With r2SCAN meta-GGA, we obtain for LiRh31 in Pm-3m a ΔH_f of -0.01 eV/atom.

With r2SCAN meta-GGA, we obtain for LiMgAu in P3m1, no. 156 a ΔH_f of -0.52 eV/atom.

With r2SCAN meta-GGA, we obtain for TiGeO4 in Cmmm, no. 65 a ΔH_f of -2.56 eV/atom.

Calculations on HfNi2Rh in P4/mmm, no. 123 with r2SCAN meta-GGA yield a ΔH_f of -0.61 eV/atom.

Calculations on SrGaGe in P63/mmc, no. 194 with r2SCAN meta-GGA yield a ΔH_f of -0.64 eV/atom.

Calculations on CaNb2O4 in Pbcm with r²SCANh yield a ΔH_f of -2.94 eV/atom.

Calculations on Rb2LiYF6 in Fm-3m, no. 225 with r2SCAN meta-GGA yield a ΔH_f of -3.60 eV/atom.

With r2SCAN meta-GGA, we obtain for LiBa3N in C2/m, no. 12 a ΔH_f of -0.39 eV/atom.

Calculations on ScTiAs in P4/nmm, no. 129 with r2SCAN meta-GGA yield a ΔH_f of -1.12 eV/atom.

With r2SCAN meta-GGA, we obtain for N-Nb2O5 a ΔH_f of -2.88 eV/atom. Experiment gives Nb2O5 (phase not stated) a formation enthalpy of -1900 kJ/mol (298 K).

With HSE06 hybrid DFT, we obtain for BaCeO3 in Pnma, no. 62 a ΔH_f of -3.20 eV/atom. In the lab, BaCeO3 (Pnma) shows a formation enthalpy of -1690 kJ/mol (298.15 K, solution calorimetry in HCl + KI).

Calculations on Si2Te in Cmcm, no. 63 with r²SCANh yield a ΔH_f of -0.02 eV/atom.